Task: estimate the PBE+D3(BJ) result for Mo$_{2}$S$_{2}$SeTe [P3m1] ((0001) in-plane biaxial strain of +2.4%).
Answer: lattice parameter a 3.337 Å, unit-cell edge length c 12.47 Å, theoretical density 6.389 g/cm^3, mean nearest-neighbour (NN) spacing 2.514 Å, minimum first-shell distance around Te 2.700 Å and distance from tellurium to the furthest atom in its first coordination sphere 2.700 Å

Q: What does GGA-PBEsol give for ordered Si$_{0.5}$Ge$_{0.5}$ [Cm]?
A: The lattice parameter a is 13.03 Å, the b is 3.931 Å, the unit-cell edge length c is 5.554 Å, the theoretical density is 3.899 g/cm^3, the mean nearest-neighbour (NN) spacing is 2.382 Å and the conventional unit cell angle β is 115.2 degrees.

Q: What does GGA-PBE give for ilmenite-type NaNbO3 [R-3]?
A: The lattice parameter a is 5.382 Å, the unit-cell edge length c is 15.86 Å, the theoretical density is 4.103 g/cm^3, the mean nearest-neighbour (NN) spacing is 1.997 Å and the smallest separation between any niobium atom and another atom is 1.899 Å.
When it is measured, a = 5.343, c = 15.649 Å (time-of-flight powder neutron diffraction). When NaNbO3 (orthorhombic, Pbcm) is measured, the density is 4.55 g/cm³.

Q: What does GGA-PBEsol give for TiNbN$_{2}$ [C2/m] (+0.75% strain applied along the [010] axis)?
A: The lattice parameter a is 10.02 Å, the b is 3.055 Å, the unit-cell edge length c is 5.285 Å, the theoretical density is 7.047 g/cm^3, the mean nearest-neighbour (NN) spacing is 2.118 Å and the minimum first-shell distance around N is 2.074 Å.

Task: estimate the GGA-PBEsol result for baddeleyite-type TiO$_{2}$ [P2$_{1}$/c].
Answer: lattice parameter a 4.784 Å, b 4.866 Å, unit-cell edge length c 5.004 Å, theoretical density 4.624 g/cm^3, mean nearest-neighbour (NN) spacing 1.914 Å and conventional unit cell angle β 100.0 degrees
In experiments on it, the density is 4.72 g/cm³ (akaogiite).

Q: What does GGA-PBEsol give for Mn$_{3}$CuAs$_{2}$ [P4mm] (+1.2% strain applied along the [110] axis)?
A: The lattice parameter a is 3.676 Å, the unit-cell edge length c is 5.931 Å, the theoretical density is 7.838 g/cm^3, the mean nearest-neighbour (NN) spacing is 2.410 Å, the minimum first-shell distance around As is 2.398 Å and the distance from arsenic to the furthest atom in its first coordination sphere is 2.648 Å.

Task: estimate the GGA-PBE result for Cd$_{3}$HgZn$_{2}$Se$_{6}$ [P3m1] ((0001) in-plane biaxial strain of +0.75%).
Answer: lattice parameter a 4.295 Å, unit-cell edge length c 21.01 Å, theoretical density 5.652 g/cm^3, mean nearest-neighbour (NN) spacing 2.591 Å, minimum first-shell distance around Hg 2.686 Å and distance from mercury to the furthest atom in its first coordination sphere 2.699 Å

Q: What does rev-vdW-DF2 give for GeBi$_{3}$SbS$_{7}$ [P3m1] ((0001) in-plane biaxial strain of -1%)?
A: The lattice parameter a is 3.934 Å, the unit-cell edge length c is 21.85 Å, the theoretical density is 5.928 g/cm^3, the mean nearest-neighbour (NN) spacing is 2.739 Å, the minimum first-shell distance around Sb is 2.681 Å and the distance from antimony to the furthest atom in its first coordination sphere is 2.910 Å.